First-principles data

Q: What does evGW0@r²SCAN give for Mo2Se3Te5W2 [No. 8] (P = 4 GPa)?
A: The theoretical smallest direct gap is 1.298 eV.

Q: What does MEAM (force field) give for Co2FeMnNi4 [No. 25] ((001)-plane biaxial strain: -3%)?
A: The energy relative to the unstrained cell is 17.98 meV/atom and the mean in-plane stress, positive in tension is -8.931 GPa.

Task: estimate the r²SCAN+D3(BJ) result for C14N2H6TeSe [No. 1].
Answer: energy of formation 0.1 eV per atom

Task: estimate the MACE-MPA-0 (machine-learned potential) result for Co4FeMn2Ni5 [No. 25] ((001)-plane biaxial strain: +1.5%).
Answer: energy relative to the unstrained cell 3.336 meV/atom and mean in-plane stress, positive in tension 3.008 GPa

Q: What does r2SCAN give for AgCu6Ni [No. 25] ((010)-plane biaxial strain: -1%)?
A: The volume is 12 Å³ per atom.

Task: estimate the PET-OMat-S (machine-learned potential) result for GeHfRu [No. 62].
Answer: lowest optical phonon at the zone centre (negative if imaginary) 64.76 cm⁻¹

Task: estimate the PBEsol result for Hf4CrCN4 [I4mm].
Answer: net moment 0.3 μB per atom

Task: estimate the MACE-MPA-0 (machine-learned potential) result for GeTe2 [No. 140].
Answer: volume 28 Å³ per atom

Task: estimate the r2SCAN result for Cd3PbTe4 [No. 160] (in the PbZn3Te4 lattice).
Answer: mean electron mass 0.45 electron masses

Q: What does PBEsol give for MnTe [No. 136] (in the ZnTe lattice)?
A: The net moment is 1.9 μB per atom.

Task: estimate the r2SCAN result for Cd5PRu6 [No. 71].
Answer: density of states within about 0.4 eV of the Fermi level 0.796 states/eV per atom, spin polarisation near the Fermi level -19.48 % and largest spin moment on one atom 1.181 μB

Q: What does PBEsol give for Br7CuRb2 [No. 139]?
A: The energy of formation is -1.0 eV per atom.

Task: estimate the PET-OMat-S (machine-learned potential) result for Co4GaU [No. 216].
Answer: bulk modulus 178 GPa

Task: estimate the MS2 result for AlLaO6Pt [No. 149].
Answer: density of states within about 0.2 eV of the Fermi level 0.901 states/eV per atom

Task: estimate the LDA result for FO2SeTl [No. 11] (remark: doubtful: it includes the strain energy of another functional's geometry).
Answer: energy of formation -1.3 eV per atom

Q: What does r2SCAN give for GaAl5P5Sb [P3m1] (on the lattice of GaAl5P5As)?
A: The mean distance to the nearest neighbour is 2.352 Å and the mean distance from the Sb site to its 4 nearest neighbours is 2.534 Å.

Task: estimate the PET-OMat-S (machine-learned potential) result for Co4IrZr [No. 216] (+1.5% [001] uniaxial strain, lateral dimensions fixed).
Answer: energy relative to the unstrained cell 2.584 meV/atom and uniaxial stress, positive in tension 4.160 GPa

Task: estimate the r2SCAN result for Cu6Hf2TaAs6 [P-31m] (-1.5% biaxial strain in the (11-20) plane).
Answer: density of states within about 0.4 eV of the Fermi level 0.341 states/eV per atom, energy relative to the unstrained cell 4.446 meV/atom and mean in-plane stress, positive in tension -2.811 GPa

Task: estimate the PBEsol result for AgNb6Ni [No. 200].
Answer: bulk modulus 189 GPa

Task: estimate the LDA result for MgCd5ZnTe7 [R3m] (remark: doubtful: it includes the strain energy of another functional's geometry).
Answer: energy of formation -0.3 eV per atom

Task: estimate the r²SCAN+D3(BJ) result for CHF3 [No. 173] (P = 3 GPa) (remark: doubtful).
Answer: hole mass (harmonic mean over directions) 7.757 m_e

Q: What does MACE-MPA-0 (machine-learned potential) give for NaCl-type HgTe (P = 4 GPa)?
A: The volume is 27 Å³ per atom.
In experiments on HgTe (F-43m) at ambient pressure, the volume is 34.01 Å³/atom (diffraction).

Task: estimate the SCAN+rVV10 result for GaNV6 [No. 148] (remark: doubtful: it includes the strain energy of another functional's geometry).
Answer: energy of formation -0.5 eV per atom

Task: estimate the PBE0 result for O3Sc2 [No. 60].
Answer: theoretical smallest direct gap 6.226 eV
Experimentally, O3Sc2 (Ia-3) has a band gap of 5.7 eV.

Task: estimate the LDA result for Fe4Hf3Zr [No. 139] (I4/mmm site ordering, fraction of unlike pairs = 50%) (remark: doubtful: it includes the strain energy of another functional's geometry).
Answer: energy relative to the P4/mmm order 1.467 meV/atom

Q: What does HSE06 give for Ag2Ga2Y [No. 139] (P = 10 GPa)?
A: The theoretical band gap is 0.0 eV.

Task: estimate the HSE06 result for Al4GeSnTe2 [No. 82] (+2.4% [110] uniaxial strain, lateral dimensions fixed).
Answer: mean distance to the nearest neighbour 2.574 Å, shortest distance from Ge to its first shell of neighbours 2.481 Å and longest distance from Ge to its first shell of neighbours 2.495 Å

Task: estimate the r2SCAN result for MnNb5 [No. 65].
Answer: theoretical band gap 0.0 eV

Task: estimate the PET-OMAD-S (machine-learned potential) result for AsPdRh [No. 189].
Answer: energy of formation -0.4 eV per atom

Task: estimate the HISS result for Al2As3Na2 [No. 14] ((010)-plane biaxial strain: -1.2%).
Answer: theoretical smallest direct gap 2.193 eV

Q: What does LDA (VWN) give for AuF6I [No. 225] (remark: doubtful: it includes the strain energy of another functional's geometry)?
A: The energy relative to the Immm structure is -0.080 meV/atom.

Task: estimate the vdW-DF-cx result for Cd3Se3Te2Zn2 [No. 8] (-1.5% uniaxial strain parallel to [100]).
Answer: mean electron mass 0.07 electron masses